DFT results

GGA-PBE predicts that SnSi7C8 in No. 156 has a lattice constant a of 3.157 Å, a lattice constant c of 20.74 Å, a density of 3.817 g/cm³, a mean distance to the nearest neighbour of 1.904 Å, a shortest distance from Sn to its first shell of neighbours of 2.054 Å and a longest distance from Sn to its first shell of neighbours of 2.213 Å.

PBEsol+D3(BJ) predicts that 1T-SnSSe has a calculated band gap of 0.49 eV. In the lab, SnSSe (alloy, P-3m1) shows a band gap of 1.59 eV (nanostructure, diffuse reflectance).

GGA-PBE predicts that a nanosheet of VTe2 (in the CrTe2 lattice) has a work function of 4.73 eV.

GGA-PBEsol gives CaC2-II in C2/c a lattice constant a of 6.517 Å, a lattice constant b of 4.076 Å, a lattice constant c of 7.294 Å, a density of 2.286 g/cm³, a mean distance to the nearest neighbour of 1.686 Å and a β of the conventional cell of 106.0 °. When it is measured, a = 6.6, b = 4.19, c = 7.31 Å (83 K, on the paper's own axes) and the density is 2.17 g/cm³ (II, X-ray density).

SCAN gives PdAuGe2 in No. 31 an energy of formation of -0.26 eV per atom.

GGA-PBEsol predicts that Cu2HgSnS4 in No. 121 has a melting point of 833.8 K. Measurements on Cu2HgSnS4 (I-42m) find a melting point of 1122 K (polycrystal, DTA).

PBE+D3(BJ) gives As2Se3 in No. 12 (+4.5% biaxial (100) strain at constant perpendicular cell length) a mean distance to the nearest neighbour of 2.540 Å, a shortest distance from Se to its first shell of neighbours of 2.442 Å and a longest distance from Se to its first shell of neighbours of 3.123 Å.

GGA-PBE predicts that SrSnHfZrO6 in No. 160 (biaxial ε∥ = -1%, (0001) plane) (remark: doubtful) has a hole mass (harmonic mean over directions) of 1.248 m_e.

RPBE gives CdHgS2 in No. 156 (P3m1 ordering, 17% unlike pairs) a volume of 27.7 Å³ per atom.

PBE+D3(BJ) predicts that InGa3Se3S in No. 156 ([0001] axis strained uniaxially by +1%) has a volume of 25.2 Å³ per atom.

GGA-PBE predicts that Mg5ZnSe6 in Cmmm (remark: doubtful) has a mean electron mass of 0.19 electron masses.

GGA-PBE predicts that SrCuOS in Pmmm has a calculated band gap of 0.00 eV.